DFT results

Ti3Sn2S5Se5 [P3m1, no. 156] (at 6 GPa) was studied in HSE12 (remark: doubtful), where its calculated smallest direct gap equals 0.590 eV.

Within HSE06 hybrid DFT, Ag2ZnSnS4 [Pc] (-0.75% biaxial strain in the (001) plane) is found to have a longest distance from Sn to its first shell of neighbours of 2.408 Å and a strain normal to the (001) plane of 0.808 %.

ordered K0.5Li0.5CuBr2 [I222, no. 23] was studied in DFT (PBEsol), where its energy of formation equals -1.0 eV per atom.

Within MS-PBEl, CdGaSbS [R3m, no. 160] ((11-20) biaxial strain, ε = -2.4%) is found to have a calculated band gap of 0.4 eV.

Within DFT (PBEsol), PdAu2Sn4 [R-3m, no. 166] is found to have an elastic constant C33 of 131.6 GPa, an elastic constant C44 of 18.39 GPa, a Poisson's ratio (Hill average) of 0.397, a longitudinal speed of sound in a polycrystal of 3.360 km/s, a transverse speed of sound in a polycrystal of 1.388 km/s and an elastic Debye temperature of 165.4 K.

tetragonal lead titanate [P4mm, no. 99] (shear strain of +1.5% between the [001] and [100] directions) was studied in r2SCAN meta-GGA (remark: doubtful: two programs disagree under PBEsol), where its static permittivity equals 40. As measured, unstrained PbTiO3 (P4mm) has a static permittivity of 203 (eps33, constant stress, poled).

Within vdW-DF3-opt2, Al2ScZn [F-43m] (remark: doubtful) is found to have a mean Fermi velocity of 6.006 10⁵ m/s.

HfAlSe [P4/nmm, no. 129] was studied in optB88-vdW, where its volume equals 20 Å³ per atom.

IrNi2MgB [P4/mmm, no. 123] (same cell size and shape as IrNi2InB) was studied in optB86b-vdW, where its density of states within about 0.2 eV of the Fermi level equals 0.250 states/eV per atom and its largest spin moment on one atom equals 0.000 μB.

Nb3B2 [P4/mbm] was studied in HISS (remark: without LO-TO splitting), where its top optical phonon equals 676 cm⁻¹.

Within DFT (PBEsol), D022 TiAl3 [I4/mmm] is found to have an elastic constant C13 of 48.46 GPa, an elastic constant C33 of 227.0 GPa, an elastic constant C44 of 98.02 GPa, a Poisson's ratio (Hill average) of 0.176, a longitudinal speed of sound in a polycrystal of 8.261 km/s and a transverse speed of sound in a polycrystal of 5.179 km/s. Measurements on TiAl3 (I4/mmm) find a C13 of 45.5 GPa (tetragonal, single crystal), a C33 of 217.5 GPa (tetragonal, single crystal), a C44 of 92 GPa (tetragonal, single crystal) and a Poisson's ratio of 0.196 (ultrasonic pulse echo).

ordered In0.75Al0.25Sb [Pmm2, no. 25] was studied in r2SCANh, where its volume equals 33 Å³ per atom.

Within HSE06 hybrid DFT, Fe3CoNi [Cmcm, no. 63] (remark: doubtful: it relaxed to a cell whose proportions differ from the given one's by over 8%) is found to have an energy of formation of -0.2 eV per atom.

LiOsF6 [R-3, no. 148] was studied in r2SCAN meta-GGA (remark: without LO-TO splitting), where its top optical phonon equals 690 cm⁻¹.

Within r2SCAN+SOC, CaLa3Al8 [P3m1, no. 156] is found to have a density of states within about 0.4 eV of the Fermi level of 0.557 states/eV per atom.

Within HSE06 hybrid DFT, Ni2Pt2Al [C2/m] is found to have an energy of formation of -0.5 eV per atom.